We ran PET-OMat-S (machine-learned potential) on Ti2FeIr2PdTl2 (space group P-4m2) and found that its average volume per atom is 16.1 A^3/atom.
When B20 PtAl (space group P2_13) (+1.5% uniaxial strain along [110]) is calculated with HSE06 hybrid DFT, the calculated bandgap energy is 0.00 eV. In experiments on unstrained PtAl (P213), the band gap is 0 eV (a metal, no gap).
When CuAgCdSiSe2Te2 (space group Aem2) is calculated with PET-OMat-S+D3(BJ) (machine-learned potential), the average volume per atom is 26.3 A^3/atom.
We ran DFT (PBEsol) on Mn2CoAl3 (space group P4/mmm) (+3% biaxial strain in the (001) plane) and found that its average volume per atom is 12.2 A^3/atom.
We ran vdW-DF on BaAu2 (space group P6/mmm) and found that its average volume per atom is 30.8 A^3/atom. In the lab, it shows a volume of 27.44 Å³/atom (diffraction).
When Nb2MoO8 (space group Cmm2) (-1.2% uniaxial strain along [010]) is calculated with HSE06 hybrid DFT (remark: doubtful: two programs disagree under PBEsol), the average nearest-neighbor distance ⟨d_NN⟩ is 1.823 Å, the shortest Nb–X distance (X in the first shell) is 1.771 Å and the distance from Nb to its farthest first-shell neighbor is 2.195 Å.
When Ru3Ir2NiAl2 (space group P4/mmm) is calculated with PET-OMat-S (machine-learned potential), the compression modulus is 234 GPa.
When AgCu2O4 (space group Imma) (-1.5% biaxial strain in the (010) plane) is calculated with r2SCAN meta-GGA (remark: doubtful: two programs disagree under PBEsol), the a-axis length is 5.897 Å.
When Mg5Hg2Se7 (space group R3m) is calculated with r2SCAN meta-GGA, the m_e* is 0.14 m_0.
When Sr6TeS4Se (space group C2/m) (at 2 GPa) is calculated with vdW-DF-C09, the calculated bandgap energy is 2.06 eV.
When 1T-TiSe2 (space group P-3m1) (+1.5% uniaxial strain along [11-20], other dimensions held) is calculated with HSE06+D3(BJ), the density of states within about 0.2 eV of the Fermi energy is 0.063 states/eV per atom.
We ran DFT-LDA on high quartz (SiO2) (-1.6% uniaxial strain along [0001]) and found that its m_e* is 0.53 m_0. In experiments on SiO2 (amorphous), the electron mass is 0.5 m_e (film, tunnelling effective mass, thermally grown thin oxide, Fowler-Nordheim tunnelling).
When CH4N2S (space group P2_12_12) (at 0.5 GPa) is calculated with AK13 (remark: doubtful), the orientationally averaged effective hole mass (harmonic average) is 2.635 m_0.
We ran r2SCAN meta-GGA on K4OBr2 (space group I4/mmm) (+2% uniaxial strain along [110]) and found that its avg. transverse strain ε_T is -0.553 %.
We ran PBEsol+DMFT on TiTe (space group P-6m2) and found that its calculated bandgap energy is 0.00 eV.
We ran r2SCAN meta-GGA on Co4Pd3 (space group C2/m) (spins ferromagnetic) and found that its density of states within about 0.2 eV of the Fermi energy is 0.781 states/eV per atom, its near-E_F spin polarization is -67.70 % and its highest spin magnetic moment among all atomic sites is 2.012 Bohr magnetons.
When Sc8Ge4TeSe3 (space group R-3m) is calculated with r2SCAN meta-GGA, the single-crystal elastic constant C44 is 59.65 GPa, the Poisson's ratio (Voigt–Reuss–Hill average) is 0.240, the polycrystalline longitudinal sound velocity is 5.384 km/s, the v_t (polycrystal) is 3.149 km/s and the Debye temperature Θ_D from the average sound velocity is 373.5 K.
When Cd3Pb2Se5 (space group Imm2) is calculated with r2SCAN meta-GGA, the ΔH_f is -0.61 eV per atom.
We ran HISS on C3S8 (space group P-1) (at 4.5 GPa) and found that its calculated bandgap energy is 2.06 eV.
We ran optPBE-vdW on AuSbS2 (space group Pnma) (at 3 GPa) and found that its median photon energy hν for optical transitions is 2.978 eV.
We ran GAM on Sc2Au2Zn3 (space group C2/m) (+2.4% biaxial strain in the (100) plane, other dimensions held) and found that its density of states within about 0.2 eV of the Fermi energy is 0.564 states/eV per atom.
When VCrGaC (space group P-3m1) is calculated with HSE06 hybrid DFT, the calculated bandgap energy is 0.00 eV.
We ran r2SCAN meta-GGA on Ba2CuP2 (space group Cmc2_1) and found that its distance from P to its farthest first-shell neighbor is 2.317 Å.
We ran DFT (PBEsol) on Hf2V2SiGe (space group Fmm2) and found that its density of states within about 0.4 eV of the Fermi energy is 0.575 states/eV per atom and its ΔE vs. Cmcm order is -2.487 meV atom⁻¹.